Computed values

At the r2SCAN level, cubic ReO3 [Pm-3m, no. 221] shows a density of states within about 0.4 eV of the Fermi energy of 0.213 states/eV per atom, an isotropically averaged Drude plasma energy of 5.857 eV and a mean ρ0 × λ over crystal directions of 13.00 10⁻¹⁶ Ω m². As measured, it has a plasma energy of 5.5 eV.
At the HISS level, orthorhombic YLuCo4Ge4 [Cmmm, no. 65] shows a density of states within about 0.4 eV of the Fermi energy of 0.211 states/eV per atom, a Hill-averaged shear modulus GH of 104.4 GPa, an E_VRH of 255.0 GPa, a Γ-point frequency of the computational cell's topmost phonon branch of 333.5 cm^-1, an energy relative to the composition-weighted average of YCo2Ge2 and LuCo2Ge2 in their I4/mmm forms of 1.026 meV per atom and a Poisson's ratio (Voigt–Reuss–Hill average) of 0.221.
At the r2SCAN level, ZrPt2Ni [P4/mmm] shows a density of states within about 0.4 eV of the Fermi energy of 0.359 states/eV per atom and a Γ-point frequency of the computational cell's topmost phonon branch of 218.9 cm^-1.
According to LDA, tetragonal Pd4PtAg4 [I4/mmm, no. 139] has a density of states within about 0.4 eV of the Fermi energy of 0.708 states/eV per atom.
At the r2SCAN+rVV10 level, antiperovskite Mn3SnN [Pm-3m] shows a density of states within about 0.4 eV of the Fermi energy of 0.689 states/eV per atom, a spin polarization near EF of -58.29 % and a largest on-site spin moment of 3.279 μB. When Mn3SnN (Pm-3m) is measured, the ordered moment is 2.5 μB (powder, for Mn, 250 K, neutron diffraction).
At the AM05 level, La3Y2LuSb3Bi3 [Cm] shows a density of states within about 0.4 eV of the Fermi energy of 0.191 states/eV per atom.
According to PBEsol, orthorhombic Hf6Nb2CrIn3 [Cmmm, no. 65] has a density of states within about 0.4 eV of the Fermi energy of 0.873 states/eV per atom.
At the optPBE-vdW level, orthorhombic TiNb2Al9 [Fmmm, no. 69] (at 2.5 GPa) shows a density of states within about 0.4 eV of the Fermi energy of 0.287 states/eV per atom.
According to HSE06, orthorhombic WPt [Pmma, no. 51] has a density of states within about 0.4 eV of the Fermi energy of 0.409 states/eV per atom, a Hill-averaged shear modulus GH of 172.7 GPa, an E_VRH of 441.6 GPa, a Γ-point frequency of the computational cell's topmost phonon branch of 193.9 cm^-1, a Poisson's ratio (Voigt–Reuss–Hill average) of 0.279 and a longitudinal wave speed cL in a polycrystal of 5.198 km/s.
According to PBEsol, monoclinic ordered CuGe2Sb2.5As0.5 [Cm, no. 8] has a density of states within about 0.4 eV of the Fermi energy of 0.183 states/eV per atom, a Hill-averaged shear modulus GH of 26.58 GPa, an E_VRH of 69.35 GPa, a Γ-point frequency of the computational cell's topmost phonon branch of 258.4 cm^-1, an energy relative to the composition-weighted average of CuGe2As3 and CuGe2Sb3 in their Imm2 forms of -0.104 meV per atom and a Poisson's ratio (Voigt–Reuss–Hill average) of 0.304.
According to AM05, orthorhombic SrZn2Al2 [Fmmm, no. 69] has a density of states within about 0.4 eV of the Fermi energy of 0.387 states/eV per atom.
At the r2SCAN+rVV10 level, monoclinic Y3NiAg2 [C2/m, no. 12] shows a density of states within about 0.4 eV of the Fermi energy of 0.654 states/eV per atom.